Simulation summary

Formula & Symmetry & System & experimental value & Method & Remark & Result \\
\hline
Y2CuZn4Ga3 & P-4m2 & +2% biaxial strain in the (100) plane, other dimensions held & - & hybrid DFT (HSE06) & - & near-Fermi-level density of states (DOS, window half-width ≈ 0.2 eV) 0.302 states/eV per atom; energy relative to the unstrained structure 8.615 meV/atom; half-trace of the in-plane stress tensor (compression negative) 3.578 GPa \\
CuAuLi8 & I41/a & +1% biaxial strain in the (001) plane, other dimensions held & - & DFT (r2SCAN) & - & near-Fermi-level density of states (DOS, window half-width ≈ 0.4 eV) 0.346 states/eV per atom \\
Y₂TaMoCSi₂ & Cm & - & - & DFT (LDA) & doubtful: it includes the strain energy of another functional's geometry & E_form -0.63 eV/atom \\
CoTeI & P2₁/m & - & - & SCAN & - & harmonic mean of the directional hole effective masses 1.157 m_e \\
Co₃AsO₈ & R3̄m & at 10 GPa & - & PET-OMat-S (machine-learned potential) & - & volume 9.8 Å³ per atom \\
NbSn₂ & Fddd & at 2 GPa & NbSn2 (Fddd) at ambient pressure: volume 22.12 Å³/atom (diffraction) & SevenNet-0 (machine-learned potential) & - & volume 22.3 Å³ per atom \\
RhNi₂Cu₅ & C2/m & - & - & MACE-MPA-0 (machine-learned potential) & - & volume 12.1 Å³ per atom \\
Ag₃Pd₃Sn₂ & R3m & +6.75% shear strain between [0001] and [1-100] & - & MACE-MPA-0 (machine-learned potential) & - & energy relative to the unstrained structure 4.308 meV/atom; shear stress 1.160 GPa \\
Mg₃HgZnS₅ & R3m & +1% biaxial strain in the (11-20) plane & - & hybrid DFT (HSE06) & - & c lattice constant 49.57 Å; crystal density 3.607 g/cm3; average distance from each atom to its closest neighbor 2.439 Å; shortest bond length from Mg to its first coordination sphere 2.446 Å; longest Mg bond length in the first coordination shell 2.467 Å; lattice strain perpendicular to the (112̄0) planes -0.876 % \\
W2Co3PtNi2 & Pmm2 & +1.5% uniaxial strain along [001], other dimensions held & - & N12 & - & near-Fermi-level density of states (DOS, window half-width ≈ 0.2 eV) 0.817 states/eV per atom; energy relative to the unstrained structure 2.849 meV/atom; uniaxial stress (tension positive) 5.582 GPa \\
Ca₂RuZnO₆ & I4/m & - & - & SevenNet-0 (machine-learned potential) & - & wavenumber of the lowest-lying optical phonon at the Brillouin zone centre (negative if imaginary) -124.6 cm-1 \\
Fr₂PdH₄ & I4/mmm & - & - & PET-MAD-S 1.6 (machine-learned potential) & - & shear modulus (VRH average) 3.42 GPa; modulus of elasticity (Hill average) 9.28 GPa; elastic modulus C11 12.17 GPa; elastic modulus C12 9.90 GPa; elastic modulus C13 7.18 GPa; elastic modulus C33 27.58 GPa \\
InGaAl₂BAs₅ & Cm & - & - & PET-OMAD-S (machine-learned potential) & - & bulk modulus B_0 70 GPa \\
Ti₄ZnRh & P4/nmm & - & - & vdW-DF3-opt2 & - & near-Fermi-level density of states (DOS, window half-width ≈ 0.4 eV) 0.762 states/eV per atom \\
Zr₂N₂Te & Immm & +1% biaxial strain in the (001) plane & - & PET-OMat-S (machine-learned potential) & - & volume 20.1 Å³ per atom \\
NbNi₂Al & P4/mmm & - & - & DFT-PBEsol & - & near-Fermi-level density of states (DOS, window half-width ≈ 0.2 eV) 0.683 states/eV per atom; shear modulus (VRH average) 86.74 GPa; modulus of elasticity (Hill average) 226.4 GPa; elastic modulus C11 270.2 GPa; elastic modulus C12 147.4 GPa; elastic modulus C13 159.3 GPa \\